{"formula": "N", "sg": "P63/mmc", "case": "+1.5% uniaxial strain along [11-20]", "xc": "BEEF-vdW", "remark": "without LO-TO splitting", "highest-frequency Γ mode without LO–TO splitting [cm^-1]": 2429, "lab value": "unstrained N2 (Pa-3): highest zone-centre phonon = 2328 cm⁻¹ (Raman)"}
{"formula": "CSi11", "sg": "P-4m2, no. 115", "xc": "PET-OMat-S (machine-learned potential)", "average κ_L at 300 K [W/mK]": 36.43, "lattice contribution to the thermal conductivity normal to the c axis at 300 K [W/mK]": 38.55, "c-axis lattice thermal conductivity at 300 K [W/mK]": 32.19, "lattice thermal conductivity (κ_xx + κ_yy + κ_zz)/3 at 300 K with one isotope per element [W/mK]": 37.42}
{"formula": "BaY2O4 (barium yttrium oxide)", "sg": "Cmcm, no. 63", "xc": "PBEsol", "remark": "without LO-TO splitting", "highest-frequency Γ mode without LO–TO splitting [cm^-1]": 576}
{"formula": "CaMg2N2 (calcium magnesium nitride)", "sg": "P-3m1, no. 164", "case": "[0001] axis strained uniaxially by -1.5%", "xc": "CHGNet 0.3.0 (machine-learned potential)", "energy relative to the unstrained structure [meV/atom]": 0.952, "axial stress under uniaxial loading (tensile positive) [GPa]": -1.372}
{"formula": "magnesium lead sulfide (Mg2PbS3)", "sg": "P-3m1, no. 164", "xc": "PBEsol", "remark": "without LO-TO splitting", "highest-frequency Γ mode without LO–TO splitting [cm^-1]": 344}
{"formula": "Cs2SiH6", "sg": "Fm-3m", "xc": "PBEsol", "volume per atom [Å^3/atom]": 16.2}
{"formula": "zirconium copper arsenide (Zr2CuAs4)", "sg": "P-4m2, no. 115", "xc": "HSE06", "bulk modulus K [GPa]": 113}
{"formula": "Hg2MgZn3S6", "sg": "Cm", "xc": "HSE06", "calculated direct band gap [eV]": 1.869}
{"formula": "AgCuF6", "sg": "R-3", "xc": "r²SCAN+D4", "directional harmonic mean hole mass ⟨1/m_h*⟩⁻¹ [m_e]": 1.492, "largest single-site spin moment (m_max) [μB]": 1.077}
{"formula": "In2Ga2AsP3", "sg": "R3m, no. 160", "xc": "SevenNet-0 (machine-learned potential)", "volume per atom [Å^3/atom]": 24.4}
{"formula": "B2 CoFe", "sg": "Pm-3m, no. 221", "case": "-3% biaxial strain in (111), no Poisson relaxation", "xc": "EAM (force field)", "softest optical mode frequency at q = 0 (negative if unstable) [cm^-1]": 297.7}
{"formula": "SrTiIrGa intermetallic", "sg": "F-43m, no. 216", "xc": "PBEsol", "remark": "doubtful", "static ε_r": 58.4}